Simulation summary

crystal, space group, case, theory, remark, result, measured
WCr3O8, Pm, -1% biaxial strain in the (001) plane, MACE-MPA-0 (machine-learned potential), -, "energy relative to the unstrained cell 1.331 meV/atom; mean in-plane stress, positive in tension -1.871 GPa", -
MgLu₂Ga, Fm-3m, -, DFT (PBEsol), -, volume 21.9 Å³ per atom, -
wurtzite MgTe, -, +1.5% isotropic strain within the (10-10) plane, DFT (PBEsol), -, lattice constant c 7.525 Å; density 3.724 g/cm³; mean distance to the nearest neighbour 2.792 Å; shortest distance from Te to its first shell of neighbours 2.792 Å; longest distance from Te to its first shell of neighbours 2.813 Å; strain normal to the (10-10) plane -1.607 %, "unstrained MgTe (P63mc): a = 4.54, c = 7.395 Å; unstrained MgTe (wurtzite, P63mc): density = 3.86 g/cm³ (calculated density)"
WSnS₃Te, P3m1, -, DFT-LDA, -, density of states within about 0.2 eV of the Fermi level 0.150 states/eV per atom, -
2H-WSe₂, -, +1.5% isotropic strain within the (0001) plane, DFT (PBE), -, mean electron effective mass 0.53 electron masses, -
InGa₂PAs₂, P3m1, -2.4% strain applied along the [1-100] axis, CHGNet 0.3.0 (machine-learned potential), -, volume 24.2 Å³ per atom, -
Y₂Se₃, Pnma, +2% isotropic strain within the (001) plane, rev-vdW-DF2, -, mean electron effective mass 0.44 electron masses, -
Ni₆MoSi₆, P6/mmm, -, MACE-MPA-0 (machine-learned potential), without LO-TO splitting, highest zone-center phonon frequency 447 cm⁻¹, -
FeSe, -, freestanding sheet, WC, doubtful, calculated band gap 0.00 eV, -
SnMgO₂, P4mm, P = 4 GPa, r2SCAN+D3(BJ), -, lattice constant a 3.772 Å; lattice constant c 4.273 Å; density 4.780 g/cm³; mean distance to the nearest neighbour 2.022 Å; shortest distance from Mg to its first shell of neighbours 1.975 Å; longest distance from Mg to its first shell of neighbours 1.975 Å, -
CdI2-type IrTe₂, -, +1% isotropic strain within the (0001) plane, DFT-LDA, -, density of states within about 0.2 eV of the Fermi level 0.598 states/eV per atom; mean Fermi velocity 5.768 10⁵ m/s, -
ZrHfTi₂O₈, P-1, -1% isotropic strain within the (001) plane, DFT (PBE), -, longest distance from Ti to its first shell of neighbours 2.020 Å; strain normal to the (001) plane 0.755 %, -
SiSn, P6₃mc, "+1% (0001) biaxial strain, out-of-plane dimension fixed", DFT-LDA, without LO-TO splitting, highest zone-center phonon frequency 343 cm⁻¹, -
Fe₃Pd₂, I4/mmm, -, DFT (PBEsol), -, volume 12.7 Å³ per atom, -
TaMoCo6, P4/mmm, -, DFT (PBE), doubtful: it includes the strain energy of another functional's geometry, formation energy -0.11 eV per atom, -
Ta2O5, Cmmm, +1.5% uniaxial strain along [010], DFT (PBEsol), -, volume 13.9 Å³ per atom, unstrained Ta2O5 (Pmmm): volume = 12.73 Å³/atom (diffraction)
HfSe₂, -, freestanding sheet, DFT (PBEsol), -, hole mass (harmonic mean over directions) 0.164 m_e, -
MnCoB₂, Pmn2₁, +1% axial strain along [100] at fixed cross-section, DFT (PBEsol), -, calculated band gap 0.00 eV, -
HFeS₂, P-1, P = 6 GPa, DFT-LDA, -, volume 11.6 Å³ per atom, -
Al3PAs2, P3m1, -, MS2, -, mean electron effective mass 0.33 electron masses, -
HfCrN₂, P-6m2, -, DFT (PBE), -, formation energy -0.81 eV per atom, -
CuIn₂SnO₆, P-6m2, constrained to the CdIn₂SnO₆ lattice, DFT (PBEsol), -, density of states within about 0.2 eV of the Fermi level 0.146 states/eV per atom; largest spin moment on one atom 0.608 μB, -
rhombohedral BaTiO₃, -, -, GW (G₀W₀@LDA), -, calculated band gap 3.98 eV, "BaTiO3 (perovskite): band gap = 3.2 eV (approximate, undoped)"
cubic SrHfO₃, Pm-3m, -, DFT (PBE), doubtful: it includes the strain energy of another functional's geometry, formation energy -3.37 eV per atom, SrHfO3 (Pnma): formation enthalpy = -3.6969 eV/atom (298 K)
LaRu3Si2, P6/mmm, started as P63/mcm, PW91, -, calculated band gap 0.00 eV, "LaRu3Si2 (phase not stated): band gap = 0 eV (a metal, no gap)"
aurivilliusite (Hg₂OI), -, -0.8% strain applied along the [100] axis, PET-MAD-S 1.6+D3(BJ) (machine-learned potential), -, "energy relative to the unstrained cell 0.199 meV/atom; uniaxial stress, positive in tension -0.344 GPa", -
sodalite-type MgO, -, -, DFT (PBE), -, formation energy -2.55 eV per atom, "MgO (Fm-3m): formation enthalpy = -601.5 kJ/mol, or -3.117 eV/atom (298.15 K)"
SnO, Pmn2₁, -3% isotropic strain within the (010) plane, DFT-LDA, -, "hole mass (harmonic mean over directions) 0.819 m_e; energy relative to the unstrained cell 9.402 meV/atom; mean in-plane stress, positive in tension -3.057 GPa", -
Sb₂S₃, -, "freestanding sheet, ε_biax = -1.5% in plane", optB88-vdW, -, ionization potential 5.59 eV, -
Cd₂SeTe, Cm, +2% isotropic strain within the (001) plane, DFT (PBEsol), -, lattice constant a 23.54 Å; lattice constant b 4.541 Å; lattice constant c 7.147 Å; density 5.625 g/cm³; mean distance to the nearest neighbour 2.713 Å; shortest distance from Te to its first shell of neighbours 2.795 Å, -
KFeTe₂, C2/c, -, DFT (PBE), -, formation energy -0.47 eV per atom, -
B2 TiPt, Pm-3m, -, DFT (PBEsol), doubtful, mean Fermi velocity 4.009 10⁵ m/s, -